Computed values

Task: estimate the GW (G₀W₀@PBE) result for zincblende ZnS (+2.4% biaxial strain in the (001) plane).
Answer: calculated direct band gap 2.943 eV
When unstrained ZnS (sphalerite, F-43m) is measured, the band gap is 3.6 eV (at Γ).

Q: What does r2SCAN+rVV10 give for BiMnS3 [C2/m]?
A: The largest on-site spin moment is 3.041 μB.

Task: estimate the PBEsol result for CoCu3Al3 [R3m] (+2.4% biaxial strain in the (0001) plane).
Answer: mean density of states in a window of roughly ±0.2 eV centred on EF 0.499 states/eV per atom, spin polarisation near the Fermi level -15.46 %, largest on-site spin moment 0.598 μB, E_strained − E_unstrained 10.77 meV atom⁻¹ and mean biaxial stress (tension positive) 5.522 GPa

Task: estimate the PBE result for LaLu2AlO6 [P3m1].
Answer: electron effective mass m* 0.49 mₑ

Task: estimate the r2SCAN result for trigonal Mg3Sb2 (+1% biaxial strain in the (11-20) plane).
Answer: atomic volume 26.5 Å³/atom
Measurements on unstrained Mg3Sb2 (P-3m1) find a volume of 26.18 Å³/atom (diffraction).

Task: estimate the TPSS result for ordered Sn0.25Si1.25Ge0.5C [P3m1] (+1.5% biaxial strain in the (10-10) plane).
Answer: mean density of states in a window of roughly ±0.4 eV centred on EF 0.172 states/eV per atom

Task: estimate the rigid-ion Morse (force field) result for ordered Ba0.5Ca0.5SnO3 [P4/mmm] (remark: without LO-TO splitting).
Answer: highest optical phonon frequency at Γ 790 cm^-1

Task: estimate the PBE result for Cd5Sn [R32] (+2% biaxial strain in the (0001) plane).
Answer: atomic volume 24.1 Å³/atom

Task: estimate the PBE result for TaHfWC3 [Imm2] (on the lattice of TaNbWC3).
Answer: ⟨dNN⟩ 2.207 angstrom and ⟨d⟩ from the Hf site to its 6 NNs 2.239 angstrom

Q: What does PBE+D3(BJ) give for Sb [Pm-3m] (started as R-3m)?
A: The K0 is 64 GPa.
Measurements on Sb (R-3m) find a bulk modulus of 38 GPa (adiabatic, ultrasonics).

Task: estimate the r2SCANh result for Hf2ZrMoO8 [Amm2].
Answer: largest on-site spin moment 1.784 μB

Q: What does PBEsol+SOC give for a two-dimensional (2D) nanosheet of Zn2NBr?
A: The conduction band minimum below the vacuum level is 3.76 eV.

Task: estimate the GLLB-SC result for a two-dimensional (2D) nanosheet of GaSe (on the lattice of GaTe).
Answer: calculated band gap Eg 1.77 eV

Task: estimate the PBEsol result for Nb3WO8 [Immm].
Answer: mean density of states in a window of roughly ±0.4 eV centred on EF 0.456 states/eV per atom

Task: estimate the PBE result for α-cristobalite-like CO2 [P41212].
Answer: calculated direct band gap 6.795 eV

Q: What does PBEsol give for BiCuSeO [P4/nmm] (-1% biaxial strain in the (110) plane) (remark: doubtful: the gap is so narrow that the bands may be inverted)?
A: The directional harmonic mean hole mass ⟨1/mh*⟩⁻¹ is 0.413 mₑ.
Experiment gives unstrained BiCuSeO (P4/nmm) a hole mass of 0.6 m_e (powder).

Q: What does PBE give for wurtzite Si0.5Ge0.5 (-2.4% biaxial strain in the (0001) plane, other dimensions held) (remark: without LO-TO splitting)?
A: The highest optical phonon frequency at Γ is 420 cm^-1.
Experimentally, Si0.5Ge0.5 (diamond-type random alloy, Fd-3m) has a highest zone-centre phonon of 490 cm⁻¹ (film, 300 K, Raman scattering).

Task: estimate the PBEsol result for ordered Mg0.5Zn0.5Li3 [P4/mmm].
Answer: mean density of states in a window of roughly ±0.2 eV centred on EF 0.458 states/eV per atom

Task: estimate the PBEsol result for V3Ge [P63/mmc].
Answer: total magnetic moment per atom 0.03 μB per atom

Task: estimate the PET-MAD-S 1.6+D3(BJ) (machine-learned potential) result for Ru4Ge3Pb [R3].
Answer: arithmetic mean of the Voigt and Reuss shear moduli 66.55 GPa, isotropic Young's modulus in the Voigt–Reuss–Hill (VRH) scheme 173.6 GPa, single-crystal elastic constant C11 247.1 GPa, single-crystal elastic constant C12 110.2 GPa, single-crystal elastic constant C13 92.22 GPa and single-crystal elastic constant C33 249.3 GPa

Q: What does PW91 give for PbSn [R-3m] (+1.5% biaxial strain in the (10-10) plane)?
A: The mean density of states in a window of roughly ±0.2 eV centred on EF is 0.552 states/eV per atom and the average electron speed at the Fermi level is 12.46 10⁵ m/s.

Task: estimate the LDA result for ordered Mg0.4Cd0.2Hg0.4Te [I-4m2].
Answer: electron effective mass m* 0.06 mₑ

Task: estimate the SevenNet-l3i5 (machine-learned potential) result for ordered LiTa0.5Nb0.5O3 [Pmm2] (remark: without LO-TO splitting).
Answer: highest optical phonon frequency at Γ 849 cm^-1

Task: estimate the PBE result for KYO2 [R-3m].
Answer: calculated direct band gap 4.119 eV